* PbGe₃C (Imm2): BEEF-vdW D(E) averaged from about 0.2 eV below to about 0.2 eV above EF 0.231 states/eV per atom
* Fe₂PtPdNi₂ intermetallic (P4/mmm): SCAN D(E) averaged from about 0.2 eV below to about 0.2 eV above EF 0.905 states/eV per atom, spin polarization near EF -63.98 %, largest atomic spin magnetic moment 3.128 μB
* Ba2CuPd3Zn4 (C222), +2% uniaxial strain along [100]: AM05 D(E) averaged from about 0.2 eV below to about 0.2 eV above EF 0.436 states/eV per atom
* FePt3 (R-3m): r²SCAN+rVV10 D(E) averaged from about 0.2 eV below to about 0.2 eV above EF 0.840 states/eV per atom, average Fermi velocity 4.877 10⁵ m/s, spin polarization near EF -17.93 %, largest atomic spin magnetic moment 3.276 μB [lab value: FePt3 (Pm-3m): ordered moment = 3.3 μB (for Fe, neutron diffraction)]